First-principles data

Task: estimate the DFT (r2SCAN) result for Ga2Al4P3Sb3 (P-4m2).
Answer: E<sub>f</sub> -0.38 eV per atom

Q: What does MACE-MPA-0 (machine-learned potential) give for Ag<sub>6</sub>InAl (R-3)?
A: The E<sub>f</sub> is 0.00 eV per atom.

Task: estimate the hybrid DFT (HSE06) result for Pt<sub>4</sub>Ni<sub>3</sub>Sn (I4/mmm) (remark: doubtful: it includes the strain energy of another functional's geometry).
Answer: E<sub>f</sub> -0.42 eV per atom

Task: estimate the DFT (r2SCAN) result for Rb<sub>2</sub>Cu<sub>2</sub>ZrS<sub>4</sub> (C2/m).
Answer: E<sub>f</sub> -1.30 eV per atom

Q: What does DFT (PBEsol) give for Mg<sub>3</sub>VRh<sub>4</sub> (P4/mmm)?
A: The E<sub>f</sub> is -0.42 eV per atom.

Task: estimate the DFT (r2SCAN) result for SrAgCu<sub>2</sub>Sb<sub>2</sub> (P-3m1).
Answer: E<sub>f</sub> -0.35 eV per atom

Q: What does hybrid DFT (HSE06) give for alpha-quartz GeO<sub>2</sub> (P3<sub>1</sub>21)?
A: The E<sub>f</sub> is -1.68 eV per atom.
As measured, it has a formation enthalpy of -1.9 eV/atom (298 K, thermochemical tables).

Task: estimate the BEEF-vdW result for ScCo<sub>2</sub>Zn (Cmcm) (remark: doubtful).
Answer: E<sub>f</sub> -0.20 eV per atom

Task: estimate the DFT (PBEsol) result for Nb3Zr3GeSi2 (P-62m).
Answer: E<sub>f</sub> -0.53 eV per atom

Q: What does DFT (PBEsol) give for YAu<sub>2</sub>Al<sub>2</sub> (I4/mmm)?
A: The E<sub>f</sub> is -0.74 eV per atom.

Task: estimate the PET-MAD-S 1.6 (machine-learned potential) result for CsSnFBr<sub>2</sub> (P2<sub>1</sub>/m).
Answer: E<sub>f</sub> -1.90 eV per atom

Q: What does DFT (r2SCAN) give for Y<sub>3</sub>Sc<sub>3</sub>C<sub>2</sub> (C2)?
A: The E<sub>f</sub> is -0.33 eV per atom.

Task: estimate the DFT (r2SCAN) result for Li<sub>3</sub>Ag<sub>6</sub>Au<sub>2</sub> (C2/m).
Answer: E<sub>f</sub> -0.23 eV per atom

Q: What does DFT (PBEsol) give for rhombohedral InGaAl3Sb5 (R3m, #160)?
A: The E<sub>f</sub> is -0.10 eV per atom.

Task: estimate the r2SCAN+D3(BJ) result for bismuthinite (Bi<sub>2</sub>S<sub>3</sub>).
Answer: E<sub>f</sub> -0.50 eV per atom
In experiments on it, the formation enthalpy is -143 kJ/mol.

Q: What does DFT (PBEsol) give for Mg<sub>2</sub>Hg<sub>2</sub>STe<sub>3</sub> (Pm)?
A: The E<sub>f</sub> is -0.51 eV per atom.

Q: What does DFT (PBEsol) give for SrAgCu<sub>2</sub> (R3m)?
A: The E<sub>f</sub> is -0.05 eV per atom.

Task: estimate the hybrid DFT (HSE06) result for Hf<sub>4</sub>TiW (Amm2).
Answer: E<sub>f</sub> 0.16 eV per atom

Task: estimate the RPA@PBEsol result for TaV<sub>3</sub>Pd<sub>4</sub> (I4mm) (remark: doubtful: it includes the strain energy of another functional's geometry).
Answer: E<sub>f</sub> -0.29 eV per atom

Task: estimate the DFT (r2SCAN) result for Cu<sub>2</sub>SiS<sub>3</sub> (Cmc2<sub>1</sub>).
Answer: E<sub>f</sub> -0.56 eV per atom

Q: What does r2SCAN+D3(BJ) give for TaVMo<sub>2</sub>S<sub>6</sub>Se<sub>2</sub> (Pm)?
A: The E<sub>f</sub> is -1.04 eV per atom.

Task: estimate the DFT-LDA result for Cs<sub>2</sub>AgPbBr<sub>6</sub> (I4/m).
Answer: E<sub>f</sub> -1.44 eV per atom

Q: What does SevenNet-0 (machine-learned potential) give for In<sub>2</sub>AlN<sub>2</sub>As (Imm2)?
A: The E<sub>f</sub> is -0.18 eV per atom.

Q: What does DFT (r2SCAN) give for V5W4Ru (P4/mmm)?
A: The E<sub>f</sub> is -0.16 eV per atom.

Task: estimate the DFT (r2SCAN) result for Cs3TlGa2O6 (C2/m).
Answer: E<sub>f</sub> -1.41 eV per atom

Q: What does rev-vdW-DF2 give for Ta<sub>3</sub>V<sub>3</sub>Si<sub>2</sub> (R32)?
A: The E<sub>f</sub> is -0.32 eV per atom.

Q: What does DFT (PBEsol) give for Y<sub>2</sub>Au<sub>2</sub>Sn (P4<sub>2</sub>/mnm)?
A: The E<sub>f</sub> is -0.91 eV per atom.

Task: estimate the DFT (r2SCAN) result for Al<sub>2</sub>SbAs (Cmmm).
Answer: E<sub>f</sub> -0.35 eV per atom

Q: What does BEEF-vdW give for Hg<sub>3</sub>ZnTe<sub>4</sub> (Pc)?
A: The E<sub>f</sub> is -0.14 eV per atom.

Q: What does hybrid DFT (HSE06) give for In<sub>3</sub>Al<sub>2</sub>GaAs<sub>3</sub>Sb<sub>3</sub> (P31m)?
A: The E<sub>f</sub> is -0.33 eV per atom.

Task: estimate the r2SCAN+SOC result for Hf<sub>4</sub>AlP (I422) (remark: doubtful: it includes the strain energy of another functional's geometry).
Answer: E<sub>f</sub> -0.76 eV per atom

Q: What does rVV10 give for a sheet of LuScS2Br2 (Pmm2) (1 layer)?
A: The E<sub>f</sub> is -2.05 eV per atom.